Calculated properties

## AlCoTeSe (space group P3m1)
GGA-PBEsol results
mean atomic volume: 18.8 Å^3/atom

## Pb3Zr2Te7 (space group I4/mmm)
GGA-PBEsol results
N(E) within ~0.4 eV of EF: 0.400 states/eV per atom

## B2AlAs3 (space group P3m1)
GGA-PBE results
remark: doubtful: the gap is so narrow that the bands may be crossed or inverted
theoretical smallest direct gap: 0.281 eV

## Be3MgS2Se2 (space group R3m)
GGA-PBE results
hole effective mass (harmonic mean over directions): 0.569 m_e

## HgCdSTe (space group R3m), -0.75% biaxial strain in the (10-10) plane
Stillinger-Weber (force field) results
energy relative to the unstrained structure: 0.877 meV per atom
⟨σ∥⟩ (tension positive): -0.656 GPa

## W2Ag (space group Fmmm)
SCAN results
N(E) within ~0.2 eV of EF: 0.674 states/eV per atom
Fermi velocity averaged over the Fermi surface: 5.353 10⁵ m/s

## Sn3SSeTe (space group P3m1)
r2SCAN+rVV10 results
VRH shear modulus G: 17.76 GPa
isotropic Young's modulus in the Voigt–Reuss–Hill (VRH) scheme: 46.20 GPa
elastic stiffness c11: 87.72 GPa
elastic stiffness c12: 25.00 GPa
elastic stiffness c13: 27.43 GPa

## Mg2AuAg (space group Fm-3m), +3% biaxial strain in the (111) plane
PET-OMAD-S (machine-learned potential) results
mean atomic volume: 18.2 Å^3/atom

## chalcopyrite CuGaSe2 (space group I-42d), -1% uniaxial strain along [001]
PET-OMAD-S+D3(BJ) (machine-learned potential) results
mean atomic volume: 20.7 Å^3/atom
measured: unstrained CuGaSe2 (I-42d): volume 21.76 Å³/atom (293 K, diffraction)

## ZnAl2P2I2 (space group C2)
GGA-PBE results
electron effective mass: 0.46 m_e

## Ba3AsPO8 (space group R3m)
PBEsol+D3 results
hole effective mass (harmonic mean over directions): 2.463 m_e

## SiSn (space group Cm)
LAK results
remark: doubtful: so small a gap may close between the k-points
theoretical band gap: 0.03 eV

## Y2Re4SiGeC2 (space group Amm2), at 6 GPa
GGA-PBEsol results
mean atomic volume: 15.1 Å^3/atom

## ScAlO3 (space group C2/m)
GGA-PBEsol results
avg. NN distance at the Al site (4 neighbors): 1.787 angstrom

## h-BN (space group P63/mmc), +3.6% shear strain between [1-100] and [11-20]
GFN1-xTB (tight binding) results
remark: doubtful
hole effective mass (harmonic mean over directions): 1.254 m_e

## Co3NiSi8 (space group C2/m), -1.5% biaxial strain in the (100) plane
r²SCAN results
N(E) within ~0.4 eV of EF: 0.244 states/eV per atom
energy relative to the unstrained structure: 6.965 meV per atom
⟨σ∥⟩ (tension positive): -5.763 GPa

## monoclinic GaAlO3, -2% biaxial strain in the (001) plane
GGA-PBEsol results
a: 11.87 angstrom
unit-cell edge length b: 2.940 angstrom
c: 5.792 angstrom
crystallographic density Dx: 4.891 g/cm3
average nearest-neighbor distance: 1.801 angstrom
shortest O–neighbor distance in the first coordination shell: 1.756 angstrom

## SrCaSn2O6 (space group Fm-3m)
r²SCAN results
mean atomic volume: 13.2 Å^3/atom

## TaNb2N3 (space group Cm), -0.8% biaxial strain in the (001) plane
GGA-PBE results
N(E) within ~0.2 eV of EF: 0.087 states/eV per atom

## CrNi4 (space group I4/m), on the lattice of NbNi4
GGA-PBEsol results
average nearest-neighbor distance: 2.511 angstrom
avg. NN distance at the Cr site (12 neighbors): 2.533 angstrom

## L10 PtFe (space group P4/mmm)
EAM (force field) results
remark: without LO-TO splitting
maximum zone-center phonon frequency (no LO-TO splitting): 232 cm^-1

## SnGeO2 (space group Cmc21), at 3 GPa
rev-vdW-DF2 results
mean atomic volume: 15.2 Å^3/atom

## ScGa2Al2N5 (space group R3m), at 5 GPa
LDA results
hole effective mass (harmonic mean over directions): 0.691 m_e

## beta-GaSe (space group P63/mmc), at 0.5 GPa
LDA results
remark: doubtful
electron effective mass: 0.32 m_e
measured: GaSe (hexagonal, P63/mmc) at ambient pressure: electron mass 1.6 m_e (along c)

## MgHf2O5 (space group Cmcm), +1.5% uniaxial strain along [001]
GGA-PBEsol results
remark: doubtful
hole effective mass (harmonic mean over directions): 1.051 m_e

## Au5Pd3Sn8 (space group P-3m1), -1.5% biaxial strain in the (0001) plane
GGA-PBEsol results
mean atomic volume: 21.0 Å^3/atom

## orthorhombic NiGe (space group Pnma), +1.5% biaxial strain in the (001) plane, other dimensions held
GGA-PBE results
average nearest-neighbor distance: 2.370 angstrom
shortest Ge–neighbor distance in the first coordination shell: 2.370 angstrom
longest Ge–X distance (X = first-shell neighbor): 2.538 angstrom

## MoTaN2 (space group P-6m2)
rSCAN results
N(E) within ~0.2 eV of EF: 0.573 states/eV per atom
Fermi velocity averaged over the Fermi surface: 3.341 10⁵ m/s

## SnTi2HfO6 (space group P4/mmm), at 6 GPa
GGA-PBE results
a: 3.678 angstrom
c: 8.308 angstrom
crystallographic density Dx: 7.225 g/cm3
average nearest-neighbor distance: 2.071 angstrom
avg. NN distance at the Ti site (6 neighbors): 1.980 angstrom

## HfNBr, 2D sheet
MS2 results
EA: 4.07 eV

## Zr4Al2CN (space group P-3m1), on the lattice of Ti4Al2CN
vdW-DF-C09 results
N(E) within ~0.2 eV of EF: 0.442 states/eV per atom

## Pb2ZrTiO6 (space group P4/mmm)
GGA-PBE results
theoretical band gap: 2.30 eV